DFT (LDA) predicts that RbLiTl2BrCl3 (Pm) (remark: doubtful: it includes the strain energy of another functional's geometry) has an E_form of -1.44 eV atom⁻¹.
DFT-PBEsol gives Ga2Al2N3As (Cmm2) (remark: without LO-TO splitting) an ω_max(Γ) of 571 cm^-1.
PBEsol0+SOC predicts that ordered In0.8Ga0.2As (I-4) has a calculated minimum direct energy gap of 1.059 eV. Measurements on In0.8Ga0.2As (alloy, zinc blende, F-43m) find a band gap of 0.52 eV (film, 300 K, photoluminescence).
DFT (LDA) predicts that ordered FeAl0.5Ga1.5O4 (R-3m) (remark: not the ground state) has a near-Fermi-level density of states (DOS, window half-width ≈ 0.4 eV) of 0.491 states/eV per atom, a degree of spin polarisation around E_F of -98.77 % and a maximum local spin moment of 3.562 Bohr magnetons.